{"compound": "A15 Cr3Pt", "method": "LDA", "volume per atom [Å³/atom]": 12.0, "experiment": "volume 13.08 Å³/atom (diffraction)"}
{"compound": "trigonal HfV4Se10", "space_group": "P-3m1, No. 164", "method": "rVV10", "density of states N(E) averaged over approximately EF ± 0.4 eV [states/eV per atom]": 0.689, "spin polarisation near the Fermi level [%]": 64.39, "highest spin moment of any atom [Bohr magnetons]": 1.200}
{"compound": "hexagonal ZnZr3", "space_group": "P6_3/mmc, No. 194", "system": "lattice fixed to that of MgZr3", "method": "r2SCAN+SOC", "remark": "doubtful: the average over energy may be far from the value at the Fermi level itself, and can even change the other way", "density of states N(E) averaged over approximately EF ± 0.2 eV [states/eV per atom]": 1.302}
{"compound": "tetragonal Ba3Ti2Se6", "space_group": "I4/mmm, No. 139", "system": "lattice fixed to that of Ba3Ti2S6", "method": "PBEsol+SOC", "calculated band gap Eg [eV]": 0.00}
{"compound": "tetragonal SrCaLa2Au", "space_group": "P4/mmm, No. 123", "method": "r2SCAN", "volume per atom [Å³/atom]": 41.6}
{"compound": "GaInAsSb", "space_group": "Pmm2", "method": "PBEsol", "Debye temperature ΘD from the average sound velocity [K]": 239.9}
{"compound": "NiAs-type PtSn", "system": "(0001) biaxial strain, ε = +0.75%", "method": "HISS", "calculated band gap Eg [eV]": 0.00, "experiment": "unstrained PtSn (B8_1, P63/mmc): band gap 0 eV (a metal, no gap)"}
{"compound": "Ca2ZnAl6", "space_group": "C2/m", "method": "r2SCAN", "EPC constant λ": 0.385, "electron mean free path at room temperature [nm]": 9.900}
{"compound": "trigonal ZrTiGeS6", "space_group": "P3m1, No. 156", "method": "LDA", "ΔEf [eV/atom]": -1.16}
{"compound": "W2V4C5Si", "space_group": "P3m1", "method": "r2SCAN+SOC", "density of states N(E) averaged over approximately EF ± 0.4 eV [states/eV per atom]": 0.608}
{"compound": "chalcopyrite MgSiAs2", "space_group": "I-42d, No. 122", "system": "(100) biaxial strain, ε = +1.6%", "method": "PET-OMAD-S+D3(BJ) (machine-learned potential)", "strain energy per atom [meV/atom]": 2.825, "avg. in-plane stress (+ = tension) [GPa]": 1.184}
{"compound": "tetragonal Ti2Sn", "space_group": "I4/mmm, No. 139", "method": "r2SCAN", "a-axis lattice constant [Å]": 3.471, "c lattice constant [Å]": 9.076, "density [g/cm^3]": 6.513, "nearest-neighbor distance averaged over all atoms [Å]": 2.867}
{"compound": "tetragonal Sb", "space_group": "P4/mmm, No. 123", "method": "GAM", "density of states N(E) averaged over approximately EF ± 0.4 eV [states/eV per atom]": 0.538}
{"compound": "tetragonal MgCdZn2Te4", "space_group": "P-42m, No. 111", "method": "evGW@r2SCAN", "calculated band gap Eg [eV]": 2.63}
{"compound": "tetragonal ordered Si0.125Ge0.875", "space_group": "P-4m2, No. 115", "system": "ε = -3% along [110], all other strain components zero", "method": "PET-OMAD-S (machine-learned potential)", "lowest optical phonon frequency at Γ (imaginary shown as negative) [cm-1]": 65.25}
{"compound": "rhombohedral ScAuO2", "space_group": "R-3m, No. 166", "system": "(0001) biaxial strain, ε = +2%", "method": "AM05", "calculated direct band gap [eV]": 2.090}